First-principles data

HSE06 hybrid DFT gives ErInTe2 (space group R-3m) (remark: 4f levels left out) a calculated band gap of 0.21 eV.
r2SCAN meta-GGA gives TmCoC2 (space group Amm2) (remark: 4f levels left out) a calculated band gap of 0.00 eV.
Measurements on PbSe (Fm-3m) find a band gap of 0.27 eV (powder, diffuse reflectance). optB86b-vdW gives rock-salt PbSe (space group Fm-3m) a calculated band gap of 0.34 eV.
DD-r2SCANH with spin-orbit coupling predicts that MgZnSe2 (space group P-4m2) has a calculated band gap of 3.46 eV.
G0W0 with spin-orbit coupling gives CsAlSe2 (space group C2/c) a calculated band gap of 4.84 eV.
r2SCANh gives SrZr(AsO4)2 (space group C2/m) (NSP calculation) a calculated band gap of 5.21 eV.
DFT (PBEsol) predicts that Sc5Si4 (space group Pnma) has a calculated band gap of 0.00 eV.
DD-r2SCANH gives SmCuS2 (space group P2_1/c) (remark: 4f levels left out) a calculated band gap of 2.14 eV.
HSE06 hybrid DFT gives CuHg2BSe4 (space group I-42m) a calculated band gap of 0.85 eV.
r2SCAN+rVV10 predicts that Sr3Ta4O12 (space group Im-3) has a calculated band gap of 0.00 eV.
r2SCAN meta-GGA gives NiAl35As36 (space group P-3m1) a calculated band gap of 0.00 eV.
G0W0 with spin-orbit coupling gives PbTi2O6 (space group C2/m) a calculated band gap of 2.21 eV.